With PBEsol, we obtain for orthorhombic Sr$_{2}$GaMnO$_{5}$F (Pmmm) (remark: not the ground state) a formation energy of -2.47 eV/atom.

Calculations on ferroelectric lithium niobate (R3c) with LDA yield a formation energy of -2.96 eV/atom. When LiNbO3 (R3c) is measured, the formation enthalpy is -1365.2 kJ/mol (hexagonal, 298 K).

With PET-OMAD-S (machine-learned potential), we obtain for rhombohedral In$_{4}$PAsSb$_{2}$ (R3m) a formation energy of -0.10 eV/atom.

Calculations on orthorhombic TiWSi$_{4}$ (Amm2) with MACE-MPA-0 (machine-learned potential) (remark: doubtful: it relaxed to a cell whose proportions differ from the given one's by over 8%) yield a formation energy of -0.29 eV/atom.

With PBE, we obtain for tetragonal Ca$_{2}$TiCrO$_{6}$ (P4/mmm) a formation energy of -2.73 eV/atom.

With WC, we obtain for rhombohedral K$_{5}$Cl$_{3}$Br$_{2}$ (R$\bar{3}$m) (remark: doubtful: it includes the strain energy of another functional's geometry) a formation energy of -2.19 eV/atom.

With PBE+U, we obtain for monoclinic lithium metavanadate (C2/c) a formation energy of -2.42 eV/atom.

Calculations on rhombohedral Zn$_{2}$HfSnO$_{6}$ (R3) with AM05 (remark: doubtful: it includes the strain energy of another functional's geometry) yield a formation energy of -2.18 eV/atom.

Calculations on tetragonal KNa$_{2}$SbBr$_{6}$ (P4/m) with PET-MAD-S 1.6 (machine-learned potential) yield a formation energy of -1.34 eV/atom.

Calculations on epsilon-gallium telluride with PET-OMat-S (machine-learned potential) (remark: doubtful: it includes the strain energy of another functional's geometry) yield a formation energy of -0.36 eV/atom. Experimentally, GaTe (C2/m) has a formation enthalpy of -78.8 kJ/mol (298 K, calorimetry).

Calculations on YAlO3 (R-3c) with r2SCAN yield a formation energy of -3.62 eV/atom. Experiment gives YAlO3 (perovskite, Pnma) a formation enthalpy of -1813.4 kJ/mol (298 K).

Calculations on trigonal InBP$_{2}$ (P3m1) with r²SCAN+D3(BJ) yield a formation energy of 0.08 eV/atom.

Calculations on monoclinic NiAg$_{4}$ (C2/m) with PBE (remark: doubtful: it includes the strain energy of another functional's geometry) yield a formation energy of 0.16 eV/atom.

Calculations on tetragonal SrTi$_{3}$O$_{6}$ (P4/mmm) with PBEsol yield a formation energy of -2.80 eV/atom.

With PBE, we obtain for tetragonal WReO$_{6}$ (P4/mmm) (remark: doubtful) a formation energy of -1.87 eV/atom.

With rSCAN, we obtain for Pd5NiSi3 (Amm2) (remark: doubtful: it includes the strain energy of another functional's geometry) a formation energy of -0.60 eV/atom.

With PBEsol, we obtain for cubic zirconia (Fm$\bar{3}$m) a formation energy of -3.49 eV/atom. Experimentally, ZrO2 (baddeleyite, P21/c) has a formation enthalpy of -1097.5 kJ/mol (298 K).

With LDA+SOC, we obtain for WReS3Se (P3m1) (remark: doubtful: it includes the strain energy of another functional's geometry) a formation energy of -0.64 eV/atom.

Calculations on hexagonal SnReS$_{4}$ (P$\bar{6}$m2) with PBE+D3(BJ) yield a formation energy of -0.26 eV/atom.

Calculations on Ga2AlAs3 (P3m1) with PBE+SOC (remark: doubtful: it includes the strain energy of another functional's geometry) yield a formation energy of -0.39 eV/atom.

With LDA, we obtain for trigonal TaWN$_{2}$ (P$\bar{3}$m1) (remark: doubtful: it includes the strain energy of another functional's geometry) a formation energy of -0.98 eV/atom.

Calculations on cubic Pd$_{2}$AuHg (Fm$\bar{3}$m) with PET-MAD-S 1.6 (machine-learned potential) yield a formation energy of -0.19 eV/atom.

With PBE+D3(BJ), we obtain for tetragonal silicon diselenide (I$\bar{4}$2d) a formation energy of -0.40 eV/atom. When SiSe2 (Ibam) is measured, the formation enthalpy is -180 kJ/mol, or -0.61 eV/atom (298 K, thermochemical tables).

With r2SCAN, we obtain for Ba2TiRuO6 (Fm-3m) (started as Fm-3m) (remark: doubtful: it includes the strain energy of another functional's geometry) a formation energy of -2.73 eV/atom.